compound & space group & measured & theory & volume [Å³ per atom] \\
\hline
yellow-phase CsPbI$_3$ & - & volume = 44.39 Å³/atom (293 K, diffraction) & r2SCAN0 & 46.2 \\
tetragonal CeCoIn$_5$ & P4/mmm & volume = 22.80 Å³/atom (diffraction) & LAK & 25.1 \\
orthorhombic CaNb$_2$O$_6$ & Pbcn & volume = 12.41 Å³/atom (diffraction) & DFT-PBE & 13.0 \\
Mg2Pb & Fm-3m & volume = 26.38 Å³/atom (293 K, diffraction) & optB86b-vdW & 26.9 \\
orthorhombic Cr$_7$C$_3$ & - & volume = 9.63 Å³/atom (diffraction) & HSEsol & 10.5 \\
B2 LaAg & - & volume = 26.58 Å³/atom (diffraction) & rev-vdW-DF2 & 27.2 \\
inverse spinel Fe$_2$TiO$_4$ & Imma & Fe2TiO4 (Fd-3m): volume = 11.14 Å³/atom (diffraction) & BEEF-vdW & 11.1 \\
monoclinic KClO$_3$ & - & volume = 17.05 Å³/atom (diffraction) & B3LYP & 18.7 \\
α-YAl$_3$ & - & - & r2SCAN+rVV10 & 19.5 \\
tetragonal Na$_3$PS$_4$ & - & volume = 21.44 Å³/atom (300 K, diffraction) & RPBE & 23.6 \\
monoclinic Pb$_7$Bi$_4$Se$_{13}$ & C2/m & volume = 28.43 Å³/atom (100 K, diffraction) & HSEsol & 28.5 \\
LuAg2 & I4/mmm & - & hybrid DFT (HSE06) & 20.6 \\
monoclinic Rb$_2$Zn$_3$(SeO$_3$)$_4$ & P2$_1$/c & volume = 17.32 Å³/atom (293 K, diffraction) & HSE06+D3 & 17.0 \\
UB4 & P4/mbm & volume = 9.96 Å³/atom (diffraction) & RPBE & 10.0 \\
zinc-blende HgTe & - & volume = 33.70 Å³/atom (diffraction) & DFT-PBEsol & 34.5 \\
KCN & Pmmn & - & hybrid DFT (HSE06) & 23.1 \\
B20 CrSi & - & volume = 12.33 Å³/atom (diffraction) & OFR2 & 11.9 \\
monoclinic La$_2$Ti$_2$O$_7$ & - & volume = 12.65 Å³/atom (diffraction) & PBE+D3 & 12.7 \\
cubic CeB$_6$ & Pm$\bar{3}$m & volume = 10.12 Å³/atom (165 K, diffraction) & HSE06+D3 & 9.8 \\
orthorhombic Nb$_2$C & Pnma & - & vdW-DF2 & 14.9 \\
orthorhombic BiPS$_4$ & Ibca & volume = 24.13 Å³/atom (diffraction) & PBE0 & 25.1 \\
fcc Cu & - & volume = 11.60 Å³/atom (diffraction) & r2SCANh & 11.5 \\
elpasolite Cs$_2$AgBiBr$_6$ & - & - & SCAN & 36.0 \\
orthorhombic Bi$_6$Cu$_3$S$_{10}$I & Pnma & volume = 23.98 Å³/atom (296 K, diffraction) & DFT-PBEsol & 23.1 \\